DFT results

We ran a hybrid's calculation of manganese's light (HSE06 ΔSCF on r²SCAN+U's structure, scaled to measurement) on Ca3Al2O6 in I4/mmm and found that its emission energy E_em of Mn²⁺ is 1.596 eV. We ran the study of a defect (r²SCAN, against HSE06's band edges) on the point defect Pb(Sn) in Be2Sn2AsP3 in C2 and found that its mid-gap defect formation energy in the most favourable chemical-potential limit is 0.75 eV and its defect formation energy at mid-gap on the lowest-energy site under the most favorable growth conditions is 0.75 eV.